Simulation summary

HSE06@PBE run on ordered Hf₀.₅Zr₀.₅O₂ in P4̄m2 finished: calculated smallest direct gap = 6.350 eV
GGA-PBE run on ordered Sn₀.₂Si₀.₈C in R3m, biaxially strained by +1.2% in the (101̄0) plane finished: calculated smallest direct gap = 2.784 eV
GW (G₀W₀@PBE) run on Li2ClI in R-3m, -1.2% biaxial strain in the (10-10) plane finished: calculated smallest direct gap = 5.212 eV
PBE+D3(BJ) run on Hf₂Zr₂SnS₁₀ in P3̄m1, (0001) in-plane biaxial strain of +1.5%, no out-of-plane cell relaxation finished: calculated smallest direct gap = 1.377 eV
GGA-PBE run on 21R-SiC, -0.75% axial strain in the [11̄00] direction finished: calculated smallest direct gap = 2.941 eV [experimental value: unstrained SiC (cubic, F-43m): smallest direct gap 6.0 eV (300 K)]
r²SCAN run on luzonite-type Ga₀.₇₅In₀.₂₅N finished: calculated smallest direct gap = 1.386 eV [experimental value: Ga0.75In0.25N (alloy, wurtzite, P63mc): band gap 2.71 eV (film, spectroscopic ellipsometry)]
PBE0 run on Ba₃NSb in Pm3̄m, using the Sr₃NSb cell parameters finished: calculated smallest direct gap = 0.780 eV
GLLB-SC run on ordered W₀.₇₅Mo₀.₂₅O₃ in I4mm, P = 6 GPa finished: calculated smallest direct gap = 1.859 eV